Computed values

Q: What does HSE give for AgK₄I₃ in Pm3̄m?
A: The theoretical band gap E_g is 2.91 eV.

Q: What does r²SCANh give for CuLi₃O₂ in P4₂/mcm?
A: The theoretical band gap E_g is 2.91 eV.

Q: What does r²SCAN+rVV10 give for La(OH)₃·5H₂O in Cm?
A: The theoretical band gap E_g is 4.73 eV.

Q: What does r²SCAN give for Th₄Y₂O₁₁ in Cm?
A: The theoretical band gap E_g is 4.13 eV.

Task: estimate the r²SCANh result for GaZn₂PN₄ in I4̄2m.
Answer: theoretical band gap E_g 3.12 eV

Q: What does HSE give for RhCoLi₂S₄ in C2/c?
A: The theoretical band gap E_g is 1.95 eV.

Task: estimate the HSE result for Nb₂BaO₆ in P6₃/m.
Answer: theoretical band gap E_g 5.28 eV
Experimentally, Nb2BaO6 (C2221) has a band gap of 3.77 eV (powder, diffuse reflectance).

Task: estimate the an optimally tuned hybrid with spin-orbit coupling result for CsLi3Te2 in P4/nmm.
Answer: theoretical band gap E_g 3.68 eV